DFT results

Crystal  Space group  System  expt.  Method  Result
PdCrO<sub>2</sub>  C2/m, No. 12  -0.75% biaxial strain in the (010) plane  unstrained PdCrO2 (delafossite, R-3m): ordered moment = 2.2 μB (single crystal, for Cr, 2 K, single-crystal neutron diffraction)  GGA-PBE  density of states within about 0.4 eV of the Fermi energy 0.301 states/eV per atom; largest single-site spin moment (m<sub>max</sub>) 2.625 μ_B; energy difference ΔE with respect to the unstrained lattice 1.681 meV atom⁻¹; mean in-plane normal stress in the tension-positive convention -2.957 GPa
BiSb3Se4Te2  -  sheet, -1.6% biaxial strain in its plane  -  HSE06@PBE  valence band maximum below the vacuum level 5.76 eV
Mn<sub>2</sub>Nb<sub>2</sub>O<sub>7</sub>  Fd-3m, No. 227  -  -  PBE+U  largest single-site spin moment (m<sub>max</sub>) 4.670 μ_B
wurtzite AlN  -  +3.6% biaxial strain in the (0001) plane, other dimensions held  -  r²SCAN  energy difference ΔE with respect to the unstrained lattice 42.45 meV atom⁻¹; mean in-plane normal stress in the tension-positive convention 16.82 GPa